Computed values

r2SCAN meta-GGA gives Rb₂CaSe₂O₈ in R-3m (-0.75% biaxial strain in the (0001) plane) (remark: doubtful) a hole effective mass (harmonic mean over directions) of 4.226 m0. SevenNet-l3i5 (machine-learned potential) gives Ti₃Mn₅Co₃Zn in P3m1 an elastic stiffness c44 of 43.90 GPa, a VRH Poisson's ratio of 0.349, a longitudinal wave velocity of the polycrystalline aggregate of 5.920 km s⁻¹, a polycrystalline shear wave velocity of 2.848 km s⁻¹ and a Debye temperature from elastic constants of 411.9 K. DFT (PBEsol) predicts that CaMgTi₂O₆ in Pmn2₁ has a formation energy of -3.13 eV/atom. r²SCANh predicts that Cd₃Zn₂Se₂Te₃ in Imm2 has a computed VBM–CBM gap of 1.58 eV. vdW-DF2 gives SnPdTe₃Se in P3m1 (+1.5% biaxial strain in the (0001) plane, other dimensions held) a mean density of states in a window of roughly ±0.2 eV centred on EF of 0.450 states/eV per atom. OFR2 predicts that MgMnRu₄Ga₂ in P4/mmm (P4/mmm order with 33% unlike pairs) has a mean density of states in a window of roughly ±0.4 eV centred on EF of 0.838 states/eV per atom, a spin polarisation in the vicinity of the Fermi level of 13.31 % and a largest local magnetic moment (spin contribution) of 2.667 μB. r2SCAN meta-GGA predicts that Ag2Cu5 in I4/mmm (started as Immm) has a mean density of states in a window of roughly ±0.2 eV centred on EF of 0.290 states/eV per atom and a total-energy difference E − E_I4/mmm of 0.73 meV/atom. r2SCAN meta-GGA gives Cs₂Au₂HfSe₄ in C222 (on the lattice of Cs2Ag2HfSe4) a mean distance to the closest neighbouring atom of 2.836 Å and a mean distance between the gold site and the 4 closest atoms of 2.684 Å. SOGGA gives Li₄MnVAs₃O₁₂ in P1 (remark: without LO-TO splitting) a maximum zone-center phonon frequency (no LO-TO splitting) of 874 cm-1. HSE06 hybrid DFT predicts that TaAs in I41md (+2% uniaxial strain along [100], other dimensions held) has an energy relative to the unstrained structure of 6.690 meV/atom and a longitudinal stress in uniaxial tension (+) or compression (−) of 6.163 GPa. Measurements on CdAl2Se4 (I-4) find a band gap of 2.95 eV (single crystal, 295 K, transmittance and reflectance). HSE06@PBE predicts that defect chalcopyrite CdAl2Se4 in I-4 has a computed VBM–CBM gap of 2.96 eV. MACE-MPA-0 (machine-learned potential) predicts that Mn₃FeZn₁₂ in Im-3m (remark: without LO-TO splitting) has a maximum zone-center phonon frequency (no LO-TO splitting) of 204 cm-1.